Computed values

LC-ωPBE gives MnI2 [P-3m1] (on the r2SCAN+U+rVV10 structure) a computed minimum direct band gap of 8.43 eV. In experiments on MnI2 (P-3m1), the band gap is 4.4 eV (film, 1 layer, scanning tunnelling microscopy and spectroscopy). PET-MAD, Reuss's bound at 300 K, on a structure that the potential relaxed and DFT didn't gives zirconium silicon sulfide [P4/nmm, #129] a bulk modulus B0 of 117 GPa. In the lab, it shows a bulk modulus of 141 GPa (tetragonal PbFCl-type, high-pressure synchrotron XRD). revTPSS gives K3B6O10Br [R3m] a V/N of 13.4 Å³/atom. As measured, it has a volume of 13.12 Å³/atom (296 K, diffraction). LAK gives NaCl-type ytterbium phosphide (remark: in its own antiferromagnetic order) a magnetic moment of 0.00 μB per atom. vdW-DF2 predicts that AlVTe2O8 [P21/c] has a formation energy of -2.05 eV/atom. HSE06+D3 gives rocksalt nickel oxide (remark: D3 may have made this false; in its own antiferromagnetic order) a magnetic moment of 0.00 μB per atom. revPBE gives C15 ZrFe2 [Fd-3m] an elastic stiffness constant C33 of 216 GPa, an elastic stiffness constant C44 of 83.8 GPa and an elastic stiffness constant C66 of 83.8 GPa. vdW-DF-cx predicts that CsCl-type iron monoaluminide has a magnetic moment of 0.34 μB per atom. revPBE predicts that triclinic CuWO4 [P-1] (remark: it relaxed far from the starting structure) has a bulk modulus B0 of 53 GPa. In the lab, CuWO4 (P-1) shows a bulk modulus of 139 GPa (triclinic cuproscheelite, high-pressure powder x-ray diffraction). r2SCAN meta-GGA predicts that NaSmP2S6 [P21/c, #14] has a unit-cell edge length a of 11.732 Å, a cell length b of 7.359 Å, a lattice parameter c of 11.121 Å and a crystallographic angle β of 111.87 deg. optB86b-vdW predicts that berthierite (FeSb2S4) [Pnma] has a magnetic moment of 0.00 μB per atom. BEEF-vdW gives Th2Se5 [Pbcn] a V/N of 25.2 Å³/atom. When it is measured, the volume is 24.07 Å³/atom (diffraction).